First-principles data

At the GGA-PBEsol level, C2 Sc1 Zr1 (space group R-3m) shows a DOS within ~0.2 eV of EF of 0.466 states/eV per atom and a Fermi velocity averaged over the Fermi surface of 5.726 10⁵ m/s.

According to PBE+SOC, HgBiO2 (space group R-3m) has a DOS within ~0.2 eV of EF of 0.563 states/eV per atom and a Fermi velocity averaged over the Fermi surface of 3.311 10⁵ m/s.

According to PBE+rVV10L, HfZr2N3 (space group P-3m1) has a DOS within ~0.2 eV of EF of 0.313 states/eV per atom.

At the GGA-PBEsol level, L12 PtNi3 (space group Pm-3m) (at p = 2 GPa) shows a DOS within ~0.2 eV of EF of 1.616 states/eV per atom, a spin polarisation of the electronic states near the Fermi level of -68.30 % and a largest atomic spin magnetic moment of 0.711 Bohr magnetons.

At the GGA-PBEsol level, Ga1 In2 Lu1 (space group P4/mmm) (+1.6% strain along [100], no Poisson relaxation) shows a DOS within ~0.2 eV of EF of 0.395 states/eV per atom, a Fermi velocity averaged over the Fermi surface of 7.566 10⁵ m/s and an axial stress under uniaxial loading (tensile positive) of 1.696 GPa.

At the RPBE level, orthorhombic CrAs shows a DOS within ~0.2 eV of EF of 0.434 states/eV per atom, a spin polarisation of the electronic states near the Fermi level of -10.53 % and a largest atomic spin magnetic moment of 2.412 Bohr magnetons. Experiment gives it an ordered moment of 1.7 μB (MnP type, for Cr, double-helical magnetic order).

According to GGA-PBEsol, Al2 Co1 Zr6 (space group P-62m) (remark: doubtful: the k-mesh, or the interpolation on it, may be too coarse) has a DOS within ~0.2 eV of EF of 1.149 states/eV per atom.

According to LDA, siderite (FeCO3) (space group R-3c) (+1.6% equibiaxial strain in (0001)) has a DOS within ~0.2 eV of EF of 1.020 states/eV per atom, a spin polarisation of the electronic states near the Fermi level of -100 % and a largest atomic spin magnetic moment of 3.565 Bohr magnetons. When unstrained FeCO3 (calcite type, R-3c) is measured, the ordered moment is 5 μB (for Fe, neutron diffraction).

At the GGA-PBE level, Ge4 Ti1 V1 (space group F222) shows a DOS within ~0.2 eV of EF of 0.455 states/eV per atom.

At the GGA-PBEsol level, Ir1 Ru1 (space group P4/mmm) (+2.25% equibiaxial strain in (001)) shows a DOS within ~0.2 eV of EF of 0.955 states/eV per atom, a Fermi velocity averaged over the Fermi surface of 6.644 10⁵ m/s, a strain energy per atom of 26.63 meV/atom and a mean in-plane stress σ∥ (positive = tensile) of 13.60 GPa.

According to LDA, Al2 Cu5 Ni1 (space group R-3m) (-1% equibiaxial strain in (11-20)) has a DOS within ~0.2 eV of EF of 0.310 states/eV per atom.

At the GGA-PBE level, Mn1 Te1 (space group P6_3/mmc) (remark: doubtful) shows a DOS within ~0.2 eV of EF of 0.354 states/eV per atom.

According to WC, a 2D sheet of Hf1 Se4 Zr1 (constrained to the HfZrS4 lattice) has a DOS within ~0.2 eV of EF of 0.125 states/eV per atom.

According to PBE+D2, YInN2 (space group P4/mmm) (remark: doubtful) has a DOS within ~0.2 eV of EF of 0.029 states/eV per atom.

According to LDA, Hf2TiCN2 (space group Imm2) (+0.75% biaxial strain in the (001) plane) has a DOS within ~0.2 eV of EF of 0.325 states/eV per atom.

According to LDA, C3 Ge2 Si3 Sn2 (space group R3m) has a DOS within ~0.2 eV of EF of 0.157 states/eV per atom.

At the GGA-PBE level, Ba2 Nb1 O6 Zr1 (space group P4/mmm) shows a DOS within ~0.2 eV of EF of 0.264 states/eV per atom.

According to GGA-PBEsol, Ge4 Mn1 Ta1 (space group C2/m) has a DOS within ~0.2 eV of EF of 0.396 states/eV per atom, a spin polarisation of the electronic states near the Fermi level of 10.29 % and a largest atomic spin magnetic moment of 1.353 Bohr magnetons.

At the LDA level, Ir2 Pd1 (space group I4/mmm) (+1.6% equibiaxial strain in (001)) shows a DOS within ~0.2 eV of EF of 1.253 states/eV per atom and a Fermi velocity averaged over the Fermi surface of 4.209 10⁵ m/s.

At the PW91 level, As1 H1 V1 (space group P3m1) shows a DOS within ~0.2 eV of EF of 0.569 states/eV per atom.

At the GGA-PBEsol level, S2 Se2 Ti1 Zr1 (space group Pm) (remark: doubtful) shows a DOS within ~0.2 eV of EF of 0.155 states/eV per atom.

According to r²SCAN, Si1 Sn1 (space group P6_3/mmc) has a DOS within ~0.2 eV of EF of 0.481 states/eV per atom, a Fermi velocity averaged over the Fermi surface of 10.87 10⁵ m/s and an E − E(I-4m2) of 25.27 meV/atom.

According to r²SCAN+rVV10, Mn3 Pt1 (space group Pm-3m) (remark: not the ground state) has a DOS within ~0.2 eV of EF of 0.715 states/eV per atom, a Fermi velocity averaged over the Fermi surface of 3.462 10⁵ m/s, a spin polarisation of the electronic states near the Fermi level of -54.06 % and a largest atomic spin magnetic moment of 3.918 Bohr magnetons. Measurements on it find an ordered moment of 3 μB (for Mn, give or take 0.3, at 77 K, by neutron diffraction, on a powder).

According to GGA-PBE, a 2D sheet of Mo1 Nb1 Te4 has a DOS within ~0.2 eV of EF of 0.737 states/eV per atom.